Calculations on Ca3O16Sc8Th (P2_1) (NSP calculation) with r2SCAN yield a ΔEf of -3.63 eV per atom.

With r2SCAN, we obtain for the (310) face of blossite (Cu2O7V2) (remark: perhaps lowered by a distortion) a surface energy σ of 0.57 J m⁻².

Measurements on MoO3 (Pnma) find a density of 4.696 g/cm³ (299 K). Measurements on MoO3 (orthorhombic, Pnma) find a cohesive energy of 2136 kJ/mol (atomization energy at 0 K). Calculations on MoO3 (R-3) with r2SCAN yield a density of 3.81 g/cc, an energy above the convex hull of competing phases of 66 meV per atom and a cohesive energy (E_coh) of 5.54 eV per atom.

Calculations on Ga2La6Pd (P-62m) with r2SCAN yield a V/N of 29.7 Å^3/atom.

Calculations on Bi2OSr4 (I4/mmm) with HSE06 with spin-orbit coupling yield a theoretical bandgap of 1.27 eV.

Calculations on InLiO2 (Pnma) with DD-r²SCANH with spin-orbit coupling yield a DD-r²SCANH Eg(min. direct) − Eg(fundamental) of 0.01 eV.

Calculations on the (100) surface of AgInSnSeS3 (Ima2) with r2SCAN yield a surface energy σ of 0.43 J m⁻².

With r²SCAN+rVV10, we obtain for F6NeS (Cmcm) a magnetic moment per atom of 0.00 μB/atom.

With r2SCAN, we obtain for MnP-type ZrTe (Pnma) a shear modulus of 50 GPa and a modulus of elasticity of 126 GPa.

Calculations on NaScZr2N4 (R-3m) with HSE06 yield a theoretical bandgap of 2.33 eV.

With r2SCAN, we obtain for CSe2TlZr2 (P-3m1) a ΔEf of -1.10 eV per atom.

Calculations on MgO4SnZn (Imma) with r2SCAN yield a ΔEf of -2.13 eV per atom.

With r²SCAN+rVV10, we obtain for Al3InTe6(2-1-11) surface (P3_2) (remark: perhaps lowered by a distortion) a surface energy σ of 0.57 J m⁻².

Calculations on CuF7Hf (P2_1) with r²SCAN+rVV10 yield an incompressibility of 70 GPa.

With r²SCAN+U, we obtain for GeMoO4(110) surface (Cmmm) a surface energy σ of 1.28 J m⁻².

With r²SCAN+rVV10, we obtain for the (103) surface of Cd3BeTe4 (I-42m) a surface energy σ of 0.55 J m⁻².

Calculations on alpha-Y2Si2O7 (P-1) with r2SCAN yield a self-trapping energy EST for electrons of 0.79 eV, an electron polaron level depth (E_CBM − ε_pol) of 3.12 eV and a depth of the small electron polaron state localised on yttrium of 3.12 eV.

Calculations on AsOs2P3 (Pm) with r²SCAN+rVV10 yield a V/N of 15.2 Å^3/atom.

Experiment gives B2O3 (phase not stated) a formation enthalpy of -1264 kJ/mol (298 K). With r2SCAN, we obtain for B2O3 (P-6) a ΔEf of -2.50 eV per atom.

Measurements on Ti (P63/mmc) find a density of 4.54 g/cm³ (hexagonal) and a cohesive energy of 468.92 kJ/mol (hcp). Calculations on alpha-Ti (P63/mmc) with r2SCAN yield a density of 4.59 g/cc, an energy above the convex hull of competing phases of 22 meV per atom, a cohesive energy (E_coh) of 4.67 eV per atom and a density of states at the Fermi level of 0.81 per eV per atom.

With r²SCAN+rVV10, we obtain for AuCs2H2 (R-3m) a ΔEf of -0.21 eV per atom.

With r2SCAN, we obtain for HfRh(210) surface (Pm-3m) a work function φ of 3.80 eV.

With r2SCAN, we obtain for F5GdKLi(11-1) surface (P2_1/c) an ionisation energy of 7.44 eV.

Experimentally, MnFeCoSi (F-43m) has an ordered moment of 2.22 μB (polycrystal, for Mn, 295 K, XMCD sum rules) and a saturation moment per atom of 0.8825 μB (single crystal, 50 K, magnetometry). With r2SCAN, we obtain for MnFeCoSi (F-43m) a maximum local magnetic moment of 2.82 Bohr magnetons, a saturation magnetisation μ_0M_s of 1.08 T, a magnitude of the spin polarisation P at the Fermi energy of 99 % and an energy gain of the FM state over the most stable alternative spin configuration of 60 meV per magnetic atom.

Calculations on HfO3Tl2 (P2_1) with r²SCAN+rVV10 yield an incompressibility of 32 GPa.

Calculations on Sc2MgC (R-3m) with r2SCAN yield a shear modulus of 23 GPa and a modulus of elasticity of 61 GPa.

Calculations on C3Ta2Ti (I4/mmm) with r2SCAN yield a ΔEf of -0.84 eV per atom.

Calculations on NiPt2S6 (P-31m) with r²SCAN+rVV10 yield an incompressibility of 47 GPa.

Calculations on Si_{In} in CdGeIn2N4 (I-42m) with a hydrogen-like model (on r²SCAN+rVV10's band mass) (remark: a hydrogen-like estimate) yield a donor depth below Ec of 0.01 eV and a depth of the deepest CTL from the closest band edge of 0.01 eV.

Calculations on VSbO5 (P41212) with HSE06 yield a theoretical Eg (direct) of 3.61 eV and a theoretical band-gap energy (incl. SOC) of 3.61 eV.

Calculations on K4Li3Tl2Ga3F18 (P-3m1) with DD-r²SCANH with spin-orbit coupling yield a theoretical bandgap of 8.56 eV.

With r2SCAN, we obtain for BaCo2Si2 (I4/mmm) (elements: metals) a lowest energy change on exchanging the positions of two dissimilar atoms of 3.17 eV.